Simulation summary

* WTiP2 (P-3m1), (10-11)-oriented surface: r2SCAN surface formation energy 1.89 J/m2
* Ba2NiUO6 (Fm-3m): r2SCAN+U formation energy -3.03 eV atom⁻¹
* CoSr2Ge2O7 (C2/c): r2SCAN+U volume per atom 14.6 Å^3/atom; vs measured: CoSr2Ge2O7 (P-421m): volume = 14.81 Å³/atom (diffraction)
* InRu3V2 (P4/mmm): r2SCAN formation energy -0.30 eV atom⁻¹
* Ir, (111)-oriented surface: r2SCAN electron work function 5.53 eV; vs measured: work function = 5.8 eV (fcc, single crystal, (111) face)
* V3O5 (P-1): r2SCAN+U volume per atom 10.3 Å^3/atom; vs measured: V3O5 (C2/c): volume = 10.17 Å³/atom (diffraction)
* BaSi7P10 (P1): AFQMC on cohesion (with the RPA's size correction) AFQMC cohesive energy 4.298 eV atom⁻¹, fraction of the cohesive energy due to electron correlation 47 %
* MgCN2 (R-3m): r2SCAN+rVV10 volume per atom 10.8 Å^3/atom